First-principles data

Within MS2, o-Ni₄B₃ is found to have a cell length a of 11.840 angstrom, a unit-cell edge length b of 2.962 angstrom and a unit-cell edge length c of 6.531 angstrom. As measured, Ni4B3 (Pnma) has a = 11.954, b = 2.982, c = 6.568 Å (diffraction, on the paper's own axes).

Within revPBE, CuMnO2 (space group C2/m) is found to have a cell length a of 5.842 angstrom, a unit-cell edge length b of 2.903 angstrom, a unit-cell edge length c of 5.947 angstrom and an angle β between lattice vectors a and c of 103.60 degrees. Experimentally, it has a = 5.592, b = 2.883, c = 5.892 Å (on the paper's own axes).

Sn2P2Se6 (space group P21/c) was studied in LAK (remark: it relaxed far from the starting structure), where its cell length a equals 7.047 angstrom, its unit-cell edge length b equals 8.018 angstrom, its unit-cell edge length c equals 12.477 angstrom and its angle β between lattice vectors a and c equals 124.06 degrees. Experiment gives it a = 6.808, b = 7.682, c = 11.667 Å (single crystal, 293 K, single-crystal X-ray diffraction, on the paper's own axes).

Within LDA, MnPt (space group P4/mmm) is found to have a cell length a of 2.713 angstrom and a unit-cell edge length c of 3.662 angstrom. When it is measured, a = 2.726, c = 3.712 Å (diffraction).

Within GGA-PBE, 1T-ZrSe₂ is found to have a cell length a of 3.798 angstrom and a unit-cell edge length c of 6.883 angstrom. In experiments on it, a = 3.77, c = 6.14 Å (CdI2 type).

Within RPBE, spinel Sn₃N₄ is found to have a cell length a of 9.201 angstrom. Experimentally, Sn3N4 (Fd-3m) has a = 9.033 Å (powder X-ray diffraction).

rhombohedral KIO₃ (space group No. 160) was studied in r²SCANh, where its cell length a equals 6.250 angstrom and its unit-cell edge length c equals 7.908 angstrom.

Within B3LYP, triclinic K₂Au₂SnS₄ (space group No. 2) is found to have a cell length a of 8.179 angstrom, a unit-cell edge length b of 11.220 angstrom, a unit-cell edge length c of 11.001 angstrom, a unit-cell parameter α of 50.72 degrees, an angle β between lattice vectors a and c of 66.25 degrees and a unit-cell parameter γ of 55.83 degrees.

β-Ti₃Au was studied in r²SCAN, where its cell length a equals 5.083 angstrom. When it is measured, a = 5.089 Å (A15).

Within revTPSS, C15 NdIr₂ is found to have a cell length a of 7.594 angstrom. In experiments on NdIr2 (Fd-3m), a = 7.605 Å (C15 Cu2Mg type).

T′-Nd₂CuO₄ was studied in PBE0, where its cell length a equals 3.950 angstrom and its unit-cell edge length c equals 12.230 angstrom. In experiments on Nd2CuO4 (I4/mmm), a = 3.941, c = 12.163 Å (Nd2CuO4 type (T')).

orthorhombic Pb₄V₂O₄(Se₂O₅)(SeO₃)₄ (space group No. 43) was studied in LAK, where its cell length a equals 12.437 angstrom, its unit-cell edge length b equals 25.285 angstrom and its unit-cell edge length c equals 13.167 angstrom. When it is measured, a = 12.215, b = 25.029, c = 13.015 Å (296 K, diffraction, on the paper's own axes).